{"formula": "Cs2YAgF6", "sg": "Fm-3m", "case": "+1.5% biaxial strain in the (110) plane", "xc": "PBE", "effective mass of electrons [mₑ]": 0.57}
{"formula": "ordered Sn₀.₅Ge₀.₅S", "sg": "Cc, no. 9", "xc": "HSE06", "remark": "doubtful: it includes the strain energy of another functional's geometry", "ΔE vs. Pmn21 order [meV per atom]": -8.000}
{"formula": "CaLaCr₃O₇ (calcium lanthanum chromium oxide)", "sg": "P2₁, no. 4", "xc": "PBE+U", "maximum local spin moment [μ_B]": 2.910}
{"formula": "MgSnTa₂O₈ (magnesium tin tantalum oxide)", "sg": "Amm2, no. 38", "case": "ε_biax = +1% in the (010) plane", "xc": "AM05", "average volume per atom [Å3/atom]": 14}
{"formula": "WSSe", "sg": "P6̄m2, no. 187", "case": "external pressure of 3 GPa", "xc": "PBE+D3(BJ)", "unit cell dimension a [Å]": 3.187, "length of lattice vector c [Å]": 24.22, "theoretical density [g/cm^3]": 9.194, "average nearest-neighbour interatomic distance [Å]": 2.452, "distance from selenium to the closest atom in its first coordination shell [Å]": 2.513, "maximum distance from Se to its first-shell neighbors [Å]": 2.520}
{"formula": "SnCdO₂ (tin cadmium oxide)", "sg": "P4mm, no. 99", "xc": "mBJ", "hole conductivity effective mass (directional harmonic mean) [mₑ]": 0.826}
{"formula": "Hf₇V intermetallic", "sg": "P6̄m2, no. 187", "case": "ε_biax = +2% in the (0001) plane", "xc": "PBEsol", "remark": "doubtful: the average over energy may be far from the value at the Fermi level itself, and can even change the other way", "density of states within about 0.2 eV of the Fermi energy [states/eV per atom]": 1.196}
{"formula": "half-Heusler ScPtSb", "xc": "GW (G₀W₀@PBEsol)", "computed direct band gap [eV]": 1.099}
{"formula": "Cd₂MgMoO₆ (cadmium magnesium molybdenum oxide)", "sg": "I4/m, no. 87", "xc": "TPSS", "computed direct band gap [eV]": 1.897}
{"formula": "GeSi₃C₃Sn", "sg": "Pmm2, no. 25", "case": "-1.5% [100] uniaxial strain", "xc": "PBE", "density of states within about 0.2 eV of the Fermi energy [states/eV per atom]": 0.160, "axial stress under uniaxial loading (tensile positive) [GPa]": -3.871}
{"formula": "NbPCl", "sg": "P-6m2", "case": "at 3 GPa", "xc": "r2SCAN", "density of states within about 0.4 eV of the Fermi energy [states/eV per atom]": 0.574}
{"formula": "KRb3Ni2O4", "sg": "Amm2", "case": "-2.4% biaxial strain in the (001) plane", "xc": "r2SCAN", "maximum local spin moment [μ_B]": 1.280}
{"formula": "Co2InGe", "sg": "Fm-3m", "xc": "PET-OMat-S (machine-learned potential)", "remark": "without LO-TO splitting", "maximum zone-center phonon frequency (no LO-TO splitting) [cm^-1]": 203}
{"formula": "alpha-CsSnI3", "sg": "Pm-3m", "case": "-1.2% uniaxial strain along [111]", "xc": "r2SCAN", "unit cell dimension a [Å]": 6.237, "theoretical density [g/cm^3]": 4.330, "average nearest-neighbour interatomic distance [Å]": 3.372, "distance from cesium to the closest atom in its first coordination shell [Å]": 4.386, "maximum distance from Cs to its first-shell neighbors [Å]": 4.434, "mean transverse strain ε_trans [%]": 0.445, "measured": "unstrained CsSnI3 (α, cubic perovskite, Pm-3m): a = 6.219 Å (high-temperature phase, stable above 426 K)"}
{"formula": "SrCeO₃ (strontium cerium oxide)", "sg": "P3m1, no. 156", "case": "ε_biax = -1.5% in the (0001) plane", "xc": "SevenNet-0 (machine-learned potential)", "strain energy [meV per atom]": 4.951, "average in-plane stress (tensile positive) [GPa]": -3.426}
{"formula": "InNaO (indium sodium oxide)", "sg": "P4̄2m, no. 111", "xc": "MACE-MPA-0 (machine-learned potential)", "remark": "without LO-TO splitting", "maximum zone-center phonon frequency (no LO-TO splitting) [cm^-1]": 435}
{"formula": "wurtzite AlSb", "sg": "P63mc", "xc": "r2SCAN", "average volume per atom [Å3/atom]": 29, "measured": "AlSb (F-43m): volume = 28.86 Å³/atom (diffraction)"}
{"formula": "KCuTiN2", "sg": "P-4m2", "case": "-0.5% biaxial strain in the (001) plane", "xc": "PBE0", "computed direct band gap [eV]": 3.228}
{"formula": "HfO2", "sg": "P42/nmc", "xc": "PBE", "computed energy band gap [eV]": 4.8, "measured": "HfO2 (P21/c): band gap = 5.9 eV"}
{"formula": "Cd₆Se₅Te", "sg": "P3m1, no. 156", "xc": "HSE06", "computed energy band gap [eV]": 0.9}
{"formula": "ordered PbS₀.₂₅Se₀.₇₅", "sg": "Imma, no. 74", "xc": "PBEsol", "enthalpy of formation [eV atom⁻¹]": -0.6}
{"formula": "Pt₂AgIn intermetallic", "sg": "P4/mmm, no. 123", "xc": "PBEsol", "average volume per atom [Å3/atom]": 16}
{"formula": "SbNbC₂", "case": "two-dimensional structure, uniaxial strain ε_yy = -2.4%, y in-plane and ⊥ shortest lattice vector", "xc": "GLLB-SC", "hole conductivity effective mass (directional harmonic mean) [mₑ]": 0.653}
{"formula": "ZrPtS4", "sg": "P2/m", "xc": "LDA (VWN)", "computed energy band gap [eV]": 0.5}